Calculated properties

Hg2AgBS4 [No. 31] was studied in G₀W₀@r2SCAN (with r2SCAN's spin-orbit coupling added), where its calculated minimum direct band gap (G0W0+SOC) equals 1.63 eV and its calculated energy of the minimum direct gap above Eg in G₀W₀ with SO coupling equals 0.00 eV. Within r2SCAN+rVV10, FeDyB [No. 129] is found to have an energy cost of exfoliation per unit area (ΔE_exf) of 109.3 meV Å⁻² and an E_exf (no vdW term) of 90.66 meV Å⁻². An interstitial H atom in Y3Si6N11 [No. 100] was studied in the study of a defect (r2SCAN, against HSE06's band edges), where its defect formation energy at mid-gap under the most favorable growth conditions equals 1.22 eV. YZr3N4 [R-3m] was studied in r²SCAN, where its enthalpy of formation equals -1.95 eV per atom. Al2Ni6Tb3 [No. 229] was studied in r²SCAN, where its crystal density equals 8.38 g cm⁻³, its signed distance to the hull of all other phases (positive above) equals -15 meV atom⁻¹ and its density of states at the Fermi level equals 0.59 per eV per atom. Within HSE06, GaMgAgSe3 [No. 20] is found to have a calculated smallest direct band-gap energy Eg,dir of 2.01 eV and a calculated band gap with SOC of 1.94 eV. Within r²SCAN, the Zr2BN (010) surface [No. 63] is found to have a hydrogen adsorption energy calculated with the r²SCAN functional of -0.747 eV. the SnCaF6 (01-12) surface [No. 148] was studied in HSE06, as a correction to r2SCAN+rVV10, where its ionisation potential at the HSE06 level equals 11.74 eV and its hybrid-functional (HSE06) electron affinity at the most stable facet equals 3.62 eV. Within r2SCAN, against HSE06's band edges, interstitial C in ZrMoO5 [C2/c] is found to have a donor ionization energy of 0.28 eV and a depth of the deepest CTL from the closest band edge of 0.97 eV. rhombohedral CrCl3 was studied in r2SCAN+U+rVV10 (remark: the magnetic order is undecided), where its net magnetic moment μ equals 0.75 Bohr magnetons per atom. Experiment gives it a saturation moment per atom of 0.75 μB (rhombohedral low-temperature phase, in a saturating field, 2 K, magnetization). Within r²SCAN, the (110) surface of Pb8Zr4Ti3SnO24 [I4mm] is found to have a surface energy per unit area of 1.01 J m⁻². Within LDA, BiTe [P-3m1] is found to have a shear modulus μ of 25 GPa and a Young's modulus E of 64 GPa. Ru4MnTa3 [No. 123] was studied in r²SCAN, where its shear modulus μ equals 106 GPa and its Young's modulus E equals 278 GPa. Within the study of a defect in HSE06 (with r2SCAN's lattice and size correction), a Ta substitutional on Ti in karrooite (Ti2MgO5) [No. 63] is found to have a donor level below the CBM (HSE06) of 0.37 eV and a HSE06-calculated depth ΔE of the deepest defect level from the closer of Ec and Ev of 0.37 eV. Ga3Nb2Zr3 [No. 193] was studied in r²SCAN, where its bulk elastic modulus equals 137 GPa. Within r²SCAN, the Ga3Pt4Y2 (021) surface [No. 64] is found to have an E_vac − EF of 4.42 eV.